NdTlMo2O8 (P4/nnc): calculated and measured properties

### Lattice constant c
| source | value | notes |
|---|---|---|
| lab | 9.519 Å | single crystal, 295 K, single-crystal X-ray diffraction |
| GGA-PBEsol | 9.5 Å | calculated |

### Lattice constant a
| source | value | notes |
|---|---|---|
| lab | 6.3 Å | single crystal, 295 K, single-crystal X-ray diffraction |
| GGA-PBEsol | 6.25 Å | calculated |